- TlHoTe2 (space group R-3m): r²SCAN+rVV10 average volume per atom 33.7 Å³ per atom
- orthorhombic Dy₄AsTe₃ (space group Cmmm): r²SCAN+rVV10 average volume per atom 27.5 Å³ per atom
- rock-salt TiC (space group Fm-3m): r²SCAN average volume per atom 10.1 Å³ per atom [experiment: volume = 10.13 Å³/atom (diffraction)]
- rhombohedral ZnMgSeS (space group R3m): r²SCAN average volume per atom 22.7 Å³ per atom
- tetragonal CuPt₂Er (space group P4/mmm): r²SCAN average volume per atom 16.3 Å³ per atom
- tetragonal Ti₅SiSb₂ (space group I4/mcm): r²SCAN+rVV10 average volume per atom 17.1 Å³ per atom
- Zr8CN7 (space group Fm-3m), no spin: r²SCAN average volume per atom 12.2 Å³ per atom
- trigonal GaSc₁₈Y₈N₂₇ (space group P3m1): HSE06 average volume per atom 12.2 Å³ per atom